evGW0 gives Sr3B2N4 (I4/mmm) a theoretical Eg of 3.8 eV. DFT-HSE06 predicts that Mn3Hf(SeO3)8 (P-1) has a density of 4.05 g/cm3 and a decomposition energy ΔEd (compound minus competing phases) of 9 meV per atom. DFT-r2SCAN predicts that the (210) face of Tl2MgO4 (Fd-3m) has a γ_surf of 0.9 J m⁻². r2SCAN+U predicts that brannerite-type MnV2O6 (C2/m) has a shear elastic modulus of 46 GPa and a modulus of elasticity of 115 GPa. the study of a defect (r2SCAN, against HSE06's band edges) gives interstitial F in Ti2SnO6 (P-31m) a defect formation energy at mid-gap under the most favorable growth conditions of 3.17 eV and a mid-gap formation enthalpy ΔHf of the F interstitial (Δμ_F = 0 relative to the element) of 0.48 eV. DFT-r2SCAN predicts that Nb8FeSi3 (P422) has a shear elastic modulus of 109 GPa and a modulus of elasticity of 275 GPa. DFT-r2SCAN gives the (123) surface of Hf2ZrTa2Fe2Os5Ir3Al5 (C2) (no spin) (remark: may be polar) a γ_surf of 2.8 J m⁻². the study of a defect in DD-RSH-CAM (on r2SCAN+rVV10's structures) gives a vacant I site in Cs2Cd2AsI3 (P-4m2) a donor level below the CBM (DD-RSH-CAM) of 0.76 eV, an EA − E_VBM of the defect (DD-RSH-CAM) of 2.12 eV and an energy distance from the anion vacancy's deepest charge transition level to the closer band edge with the DD-RSH-CAM hybrid functional of 0.76 eV. DFT-r2SCAN predicts that MgCoFeO4 (Imma) has a formation energy from the elements of -1.9 eV atom⁻¹. r2SCAN+rVV10 predicts that GaS (C2/m) has a theoretical Eg of 2.2 eV. As measured, GaS (P63/mmc) has a band gap of 2.53 eV. DFT-r2SCAN gives the (100) surface of BaSr3HfTiO8 (Amm2) a γ_surf of 1.0 J m⁻². DFT-r2SCAN gives VCoB3 (Cmcm) a formation energy from the elements of -0.6 eV atom⁻¹. DFT-HSE06 gives Li3VO4 (I-42m) a theoretical smallest direct band-gap energy Eg,dir of 5.81 eV. Experimentally, Li3VO4 (Pmn21) has an optical gap of 3.87 eV (single crystal, UV-visible transmission edge). r2SCANh gives NaBiNiWO6 (P2_1) a theoretical smallest direct band-gap energy Eg,dir of 3.60 eV, a density of 8.12 g/cm3 and a decomposition energy ΔEd (compound minus competing phases) of 37 meV per atom. DFT-HSE06 predicts that PtSnTe (Pca2_1) has a theoretical Eg of 0.2 eV. r2SCAN+rVV10 gives the (012) face of Cs2AgVTe4 (Fddd) a γ_surf of 0.2 J m⁻². DFT-HSE06 predicts that Be2Al3PN6 (P31m) has a theoretical smallest direct band-gap energy Eg,dir of 6.42 eV. r2SCAN+rVV10 gives TlO(OH) (Pnma) an incompressibility of 96 GPa. DFT-r2SCAN predicts that the (100) surface of NiRh3Pt2 (P4/mmm) has a vacuum work function of 4.8 eV. DFT-r2SCAN predicts that He at an interstitial site in Hf5Ti2N8 (Immm) has a He binding energy (one added atom) of -0.75 eV, a partial atomic volume of a single added He atom of 1.5 Å3 and a M_tot(host cell + one He atom) − M_tot(host cell) of 0.00 μ_B. DFT-r2SCAN gives Mo2FeAl3 (R-3m) a highest magnetic moment on any atom of 2.00 μ_B, a volume magnetization μ0M of 0.23 T, an absolute value of the spin polarization at EF of 23 % and a min(E_non-FM) − EFM of 20 meV per magnetic atom. DFT-r2SCAN predicts that the (0001) surface of Ti20PtCu16P24Te8 (P-3m1) has an adsorption energy of intact H2O (r²SCAN) of -0.39 eV. r2SCAN+U predicts that WTeO6 (P2_1/c) has a formation energy of a surface O vacancy of -0.20 eV. r2SCAN+rVV10 predicts that Cs2CuTaSe4 (Pmmn) has a formation energy from the elements of -1.2 eV atom⁻¹. DFT-r2SCAN predicts that the (001) surface of BaAlTaO5 (Cmce) has a γ_surf of 0.3 J m⁻². DFT-r2SCAN predicts that CaNi2O2 (P-3m1) has a net spin moment of 0.0 μ_B/atom. r2SCAN+rVV10 gives the (110) face of Li3Ba3Sm2ScO9 (C222_1) (remark: 4f levels left out) an ionisation potential from a semi-local functional of 3.89 eV and an electron affinity χ from a semilocal functional of 0.52 eV. DFT-r2SCAN gives the (010) face of Tl2Rh5O10 (P2_1/m) a vacuum work function of 4.4 eV. DFT-r2SCAN predicts that interstitial O in Hf9Mo4Ge (P63/mmc) has an O binding energy (one added atom) of 5.78 eV, a partial atomic volume of a single added O atom of 0.5 Å3 and a M_tot(host cell + one O atom) − M_tot(host cell) of 0.00 μ_B. DFT-r2SCAN gives ZnBe4O5 (I-4) an incompressibility of 206 GPa. G0W0 with spin-orbit coupling gives HfZr3Sn4O12 (Pc) a theoretical Eg of 2.6 eV. DFT-r2SCAN gives the (331) face of MgZrCo4 (F-43m) a γ_surf of 2.2 J m⁻².